SnTlS2 in P-3m1 / DFT-PBEsol / average volume per atom 23.9 Å3/atom
GaMgLi2 in Fm-3m / DFT-r2SCAN / average volume per atom 16.4 Å3/atom
Sc2Ba3O5Cl2 in I4/mmm / DFT-r2SCAN / average volume per atom 18.2 Å3/atom
BiBaKCl6 in P-31c / r2SCAN+rVV10 / average volume per atom 33.1 Å3/atom
iron dioxide (FeO2) in I41/amd / r2SCAN+U / average volume per atom 11.7 Å3/atom; vs lab value: FeO2 (P1): volume 14.21 Å³/atom (diffraction)
BeCu2Mg2Si in Ama2 / DFT-r2SCAN / average volume per atom 13.4 Å3/atom
Na3Li3Cr2F12 in Ia-3d / r2SCAN+U / average volume per atom 11.5 Å3/atom; vs lab value: volume 11.71 Å³/atom (diffraction)
manganese(III) oxyhydroxide (MnO(OH)) in P21 / DFT-r2SCAN / average volume per atom 8.3 Å3/atom; vs lab value: MnO(OH) (Pnma): volume 8.72 Å³/atom (diffraction)